crystal	space group	system	method	remark	net moment [μB/atom]	expt.
Ni2GeO4	Fd-3m	-2% biaxial strain in the (001) plane	r²SCAN+rVV10	-	0.57	-
Rh3Co2	I4/mmm	-	optB88-vdW	-	0.62	-
InCrLi2O4	C2/m	-	optB86b-vdW+U	-	0.00	-
GaAlMnTi	I4/mmm	-	HSE06	-	1.03	-
Co4Fe3Ge	P4/mmm	-	PBEsol+SOC	-	1.80	-
CoPdNi2	P4/mmm	-	HISS	doubtful: it relaxed to a cell whose proportions differ from the given one's by over 8%	1.08	-
Fe3Co4Ge2	P-3m1	-	LDA	-	1.32	-
NbVRh4Sn2	Cmmm	-	AM05	not the ground state	0.22	-
PtPd2MnO6	Cmmm	-0.75% biaxial strain in the (001) plane	PBEsol	-	0.37	-
NiPdAg3	P2/m	-	HSE06	doubtful	0.20	-
L12 PdNi3	-	-	LDA	-	0.57	Ni0.75Pd0.25 (alloy, Fm-3m): saturation moment per atom = 0.59 μB
CrC2	P6/mmm	on the lattice of CrB2	SCAN	-	0.84	-